Simulation summary

According to r2SCAN, MgPb3S4 (R-3m, rhombohedral) (remark: doubtful: it includes the strain energy of another functional's geometry) has a formation energy of -0.87 eV/atom.
In experiments on HfO2 (phase not stated), the formation enthalpy is -266 kcal/mol (298 K). At the PBE level, rutile HfO2 shows a formation energy of -3.44 eV/atom.
At the PBE level, Ta2Zr4CN5 (P3m1) shows a formation energy of -1.08 eV/atom.
Experiment gives N4Si3 (Fd-3m) a formation enthalpy of -776 kJ/mol (powder, oxide melt drop solution calorimetry). At the PBE+D3(BJ) level, γ-N4Si3 (Fd-3m, cubic) (remark: doubtful: it includes the strain energy of another functional's geometry) shows a formation energy of -1.13 eV/atom.
According to PET-OMat-S (machine-learned potential), CoFe (Imma, orthorhombic) (started as Imma) has a formation energy of -0.04 eV/atom.
At the PET-OMat-S (machine-learned potential) level, S2Se3Te3Zr4 (P3m1, trigonal) (remark: doubtful: it includes the strain energy of another functional's geometry) shows a formation energy of -1.08 eV/atom.
At the PBE level, RhCo3 (Pmm2) shows a formation energy of 0.03 eV/atom.
At the PBEsol level, Mg2InVO6 (Cc) (remark: doubtful: it includes the strain energy of another functional's geometry) shows a formation energy of -2.23 eV/atom.